{"compound": "TiSnS2Se2", "space_group": "P-3m1", "method": "DFT-LDA", "remark": "doubtful: it includes the strain energy of another functional's geometry", "ΔEf [eV per atom]": -0.81}
{"compound": "Co5Pt4Ni", "space_group": "Pmmm", "method": "DFT-LDA", "total magnetic moment per atom [μB per atom]": 1.07}
{"compound": "Si7GeSn6", "space_group": "Imm2", "method": "DFT (PBEsol)", "calculated band gap Eg [eV]": 0.00}
{"compound": "BaNa2GeSSe3", "space_group": "Cmc2_1", "method": "PET-OMAD-S (machine-learned potential)", "bulk modulus B0 [GPa]": 22}
{"compound": "RhAs", "space_group": "Pnma", "system": "-0.8% uniaxial strain along [001]", "method": "DFT (PBEsol)", "calculated band gap Eg [eV]": 0.00, "experimental value": "unstrained RhAs (B31, Pnma): band gap 0 eV (a metal, no gap)"}
{"compound": "Sr2AgBi", "space_group": "P4/mmm", "system": "P4/mmm order with 33% unlike pairs", "method": "PET-OMat-S (machine-learned potential)", "mean atomic volume [Å³/atom]": 33.3}
{"compound": "GaCoF6", "space_group": "R-3", "system": "at 2.5 GPa", "method": "r2SCAN meta-GGA", "calculated band gap Eg [eV]": 0.00}
{"compound": "Sr2GaNbO6", "space_group": "I4/m", "method": "MACE-MPA-0 (machine-learned potential)", "lowest optical-branch frequency at the BZ center (negative for an imaginary mode) [cm-1]": -34.84}
{"compound": "Ta2TiVO8", "space_group": "Cmmm", "method": "r2SCAN meta-GGA", "ΔEf [eV per atom]": -3.03}
{"compound": "wurtzite-stannite Cu2CdGeS4", "space_group": "Pmn21", "system": "+0.5% biaxial strain in the (010) plane", "method": "PET-MAD-S 1.6 (machine-learned potential)", "mean atomic volume [Å³/atom]": 19.9, "experimental value": "unstrained Cu2CdGeS4 (Pmn21): volume 19.85 Å³/atom (diffraction)"}
{"compound": "CdHgMgTe3", "space_group": "I4mm", "system": "at 1 GPa", "method": "HSE06 hybrid DFT", "DOS within ~0.2 eV of EF [states/eV per atom]": 0.257}
{"compound": "ErTl3", "space_group": "Pm-3m", "method": "DFT (PBEsol)", "remark": "not the ground state", "DOS within ~0.2 eV of EF [states/eV per atom]": 2.664, "Fermi velocity averaged over the Fermi surface [10⁵ m/s]": 1.916, "spin polarization near the Fermi level [%]": -79.58, "highest spin moment of any atom [μ_B]": 2.396}
{"compound": "VSe", "space_group": "Pnma", "method": "r2SCAN meta-GGA", "theoretical density [g/cc]": 6.767, "average distance from each atom to its closest neighbor [Å]": 2.447, "lattice constant a [Å]": 6.358, "b [Å]": 3.366, "lattice parameter c [Å]": 5.959, "average nearest-neighbor distance at the 8-coordinate V site [Å]": 2.595}
{"compound": "YbMnIn5", "space_group": "P4/mmm", "method": "r2SCAN meta-GGA", "remark": "doubtful: two programs disagree under PBEsol", "DOS within ~0.2 eV of EF [states/eV per atom]": 0.393}
{"compound": "HfTiCr4", "space_group": "Pmma", "system": "-4.5% uniaxial strain along [100], other dimensions held", "method": "r2SCAN meta-GGA", "average distance from each atom to its closest neighbor [Å]": 2.513, "min. Hf–1NN distance [Å]": 2.798, "maximum first-shell Hf–neighbour separation r_max [Å]": 2.999}
{"compound": "In3Ga4AlP8", "space_group": "Pm", "method": "r2SCAN meta-GGA", "min. In–1NN distance [Å]": 2.492, "maximum first-shell In–neighbour separation r_max [Å]": 2.558}